Calculated properties

## rocksalt CdTe (Fm-3m)
PET-OMat-S (machine-learned potential) results
modulus of rigidity (Hill average): 20.27 GPa
isotropic Young's modulus in the Voigt–Reuss–Hill (VRH) scheme: 52.31 GPa
isotropic Poisson ratio (VRH): 0.290
vL (polycrystal): 3.152 km/s
isotropic aggregate VS: 1.713 km/s
Debye temperature (elastic): 185.5 K
experiment: CdTe (F-43m): shear modulus = 14 GPa (polycrystal, 298 K); CdTe (sphalerite, F-43m): Debye temperature = 164 K (0 K); CdTe (zincblende, F-43m): Young's modulus = 37 GPa, Poisson's ratio = 0.41, longitudinal speed of sound = 3.4 km/s (300 K), transverse speed of sound = 1.7 km/s (300 K)

## TiTaN2 (R-3m)
MACE-MPA-0 (machine-learned potential) results
E_form: -1.4 eV/atom

## grattarolaite (Fe3PO7) (R3m), +1.2% biaxial strain in the (0001) plane
PBE results
remark: not the ground state
average volume per atom: 12 Å^3/atom
experiment: unstrained Fe3PO7 (R3m): volume = 11.54 Å³/atom (diffraction)

## GaIn₃Te₂Se₂ (P3m1), +2% [1-100] uniaxial strain
r2SCAN+D3(BJ) results
unit-cell edge length a: 4.164 Å
lattice constant c: 34.20 Å
calculated density: 5.417 g cm⁻³
mean NN distance: 2.680 Å
smallest first-neighbour distance of indium: 2.605 Å
first-shell In bond distance (max.): 2.811 Å

## Ga₂BeO₄ (P2₁/m)
HSE06@PBE results
calculated smallest direct gap: 4.549 eV

## Ti₃VSi₄ (Pmmm), under biaxial strain of +0.5% in the (001) plane
r2SCAN results
average volume per atom: 14 Å^3/atom

## BiFeI (Pmn2₁), -1.5% [001] uniaxial strain
PET-OMat-S (machine-learned potential) results
average volume per atom: 24 Å^3/atom

## ZnMg₂O₃ (P3m1), -2.4% (0001) biaxial strain, out-of-plane dimension fixed
r2SCAN results
mean NN distance: 1.937 Å
smallest first-neighbour distance of zinc: 1.950 Å
first-shell Zn bond distance (max.): 1.960 Å

## TiSi₂O₆ (C2), under biaxial strain of +0.5% in the (100) plane
PBEsol results
remark: doubtful
me*: 5.36 m₀

## YSc3In2N6 (Cm), -2.25% uniaxial strain along [100]
MACE-MPA-0 (machine-learned potential) results
average volume per atom: 12 Å^3/atom

## Ba2TiFeO6 (P4/mmm)
PBE results
electronic DOS in a window of about ±0.2 eV centered on the Fermi energy: 0.175 states/eV per atom
degree of spin polarisation around EF: -42.48 %
largest atomic spin magnetic moment: 2.775 μB

## Hf₃Si₃N₈ (R3), +2.25% shear deformation between [0001] and [1-100]
PBEsol results
me*: 1.00 m₀

## Cd₂RhMn (Fm-3m), under 3 GPa pressure
SevenNet-0 (machine-learned potential) results
average volume per atom: 17 Å^3/atom

## Sr2HfTiO6 (P4/mmm), at 20 GPa
PBE results
dilatation ΔV/V: -9.368 %

## Na2Ag3Cl5 (C2/m), -1% biaxial strain in the (100) plane
PBEsol results
unit-cell edge length a: 13.03 Å
unit-cell parameter b: 3.886 Å
lattice constant c: 9.314 Å
calculated density: 4.393 g cm⁻³
mean NN distance: 2.728 Å
smallest first-neighbour distance of sodium: 2.758 Å

## NbNaO₃ (Pm-3m)
PBE0@PBE results
calculated VBM–CBM gap: 4.2 eV
experiment: optical gap = 3.29 eV (cubic, powder, polymerised gel synthesis, UV-visible absorption)